formula  space group  system  theory  remark  result  experimental value
CoAgSn2  P-3m1  on the lattice of CoCuSn2  LDA  -  mean density of states in a window of roughly ±0.2 eV centred on E_F 0.556 states/eV per atom; avg. Fermi velocity v_F 6.250 10⁵ m/s  -
LaYO2Te  I4mm  under biaxial strain of -2.4% in the (001) plane  HSE06  -  length of lattice vector a 3.916 angstrom; c-axis length 13.04 angstrom; density 6.435 g/cm3; nearest-neighbor distance averaged over all atoms 2.495 angstrom; minimum first-shell distance around Te 3.440 angstrom; maximum distance from Te to its first-shell neighbors 4.478 angstrom  -
Cu2MnZrS4 (copper manganese zirconium sulfide)  Fmm2  -  r²SCAN  -  directionally averaged hole effective mass (harmonic mean) 1.566 m_0; VRH shear modulus G 16.67 GPa; Young's modulus (Voigt–Reuss–Hill average) 46.53 GPa; max. atomic spin moment m_s 4.261 Bohr magnetons; ν_H 0.395; polycrystalline longitudinal sound velocity 4.843 km/s  -
Mg3P2 (magnesium phosphide)  C2/m  under biaxial strain of -0.8% in the (001) plane  HSE06  -  mean atomic volume 19.6 Å³ per atom  unstrained Mg3P2 (Pn-3m): volume = 20.75 Å³/atom (diffraction)
LiNbIrAl intermetallic  P-43m  -  PBEsol  -  ΔE_f -0.35 eV atom⁻¹  -
Hg2Ge2PAs3  C2  C2 chemical order, 42% hetero-pairs  SevenNet-l3i5 (machine-learned potential)  -  ΔE_f 0.04 eV atom⁻¹  -
Ti3Pt2NiGe3 (titanium platinum nickel germanide)  P3m1  -  HSEsol+SOC  -  electron band mass 1.50 m_0  -
InPS  C2/m  -  HSE06+D3(BJ)  -  mean atomic volume 23.5 Å³ per atom  -
ordered GeS0.2Se0.8  I4/m  -  PET-OMat-S (machine-learned potential)  -  lowest optical phonon frequency at Γ (imaginary shown as negative) -124.5 cm⁻¹  -
Sc8Ge4TeSe3  R-3m  -  AM05  doubtful: it includes the strain energy of another functional's geometry  ΔE_f -1.18 eV atom⁻¹  -
B2 CoGa  -  under biaxial strain of +0.75% in the (111) plane  PET-OMat-S (machine-learned potential)  -  mean atomic volume 12.1 Å³ per atom  unstrained CoGa (Pm-3m): volume = 11.98 Å³/atom (diffraction)
LaCoAl6 intermetallic  P4/mmm  -  r²SCAN  -  single-crystal elastic constant C33 165.3 GPa; single-crystal elastic constant C44 57.77 GPa; ν_H 0.242; polycrystalline longitudinal sound velocity 6.437 km/s; polycrystalline transverse sound velocity 3.757 km/s; Debye temperature from elastic constants 468.9 K  -